Calculated properties

At the r2SCAN level, CaPd2Sb2 in I4/mmm shows a cell volume per atom of 22.9 Å³ per atom.

According to r2SCAN, Mg₂Rh₂P in P4/mbm, #127 has a minimum Rh–P interatomic distance of 2.28 Å and a minimum Mg–Rh interatomic distance of 2.64 Å.

According to r²SCAN+rVV10, KSbBr₆ in P4₂/m, #84 has a calculated E_g of 1.33 eV.

According to r2SCAN, ZnGeP in C2/m has a magnitude of the Ge quadrupole coupling constant of 26.1 MHz, a frequency of the uppermost Ge NQR line of 4.03 MHz, a V_zz(P) of -7.24 ×10²¹ V/m² and a η_Q(P) of 0.92.

At the r2SCAN level, Ba2CoIrGa6 in R-3m shows a mean imaginary dielectric constant ε₂ due to interband transitions at wavelengths of 800 to 2500 nm of 25.

According to r²SCAN+rVV10, NiAu2Sb6 in P-31m has a cell volume per atom of 24.4 Å³ per atom.

According to r²SCAN+U shifted to the HSE06 gap, SrMoSiO₅ in C2/c, #15 has a refractive index n_c at 589 nm of 0.68, a refractive index at 589 nm for light polarized along b of 1.95 and a refractive index along a* (λ = 589 nm) of 1.95.

According to r²SCAN+U, Mg3V5O4(BO3)4 in P1 has a calculated E_g of 0.61 eV.

At the r2SCAN level, RbSbO₂ in C2/c, #15 shows a number of 4p electrons per rubidium atom in filled states of 6.0, a VBM-referenced center of mass of the occupied Rb 4p partial DOS of -10.30 eV, a number of 5s electrons per antimony atom in filled states of 1.4, a VBM-referenced center of mass of the occupied Sb 5s partial DOS of -6.64 eV, a number of 5p electrons per antimony atom in filled states of 1.7 and a VBM-referenced center of mass of the occupied Sb 5p partial DOS of -3.32 eV.

At the r2SCAN level, ordered ScMg₀.₅Zn₀.₅Pd₂ in R3̄m, #166 shows a volume-specific absorption cross-section σ_abs/V of a small sphere in H₂O (400–700 nm) of 28 μm²/μm³ and a volume-specific absorption cross-section σ_abs/V of a small sphere in H₂O (700–1350 nm) of 6.4 μm²/μm³.

According to r²SCAN+rVV10, K₂GeBr₂Cl₂ in I4/mmm, #139 has an average electron effective mass of 0.31 m_e.

At the r2SCAN level, Ba₃Mg in Cmcm, #63 shows a maximum ρλ over the transport axes of 57.7 ×10⁻¹⁶ Ω m² and a current spin polarization of -15 %.

According to r²SCAN+rVV10, C₆H₈Be₂F₆N₄ in C2/c, #15 has a cell volume per atom of 8.8 Å³ per atom. Experimentally, C6H8Be2F6N4 (C2/c) has a volume of 9.22 Å³/atom (223 K, diffraction).

At the r2SCAN level, NaTl in P6₃/mmc, #194 shows a D(E_F) of 0.17 per eV per atom.

According to r²SCAN+U+rVV10, ScVO₂Cl₂ in Pmm2, #25 has an average electron effective mass of 3.50 m_e.

According to r²SCAN+rVV10, C₁₄H₈Cl₂N₄O₂ in C2/m, #12 has an avg. Bader charge (C) of 0.51 e, an avg. Bader charge (H) of 0.11 e, an avg. Bader charge (O) of -1.19 e, an avg. Bader charge (N) of -1.29 e and an avg. Bader charge (Cl) of -0.21 e.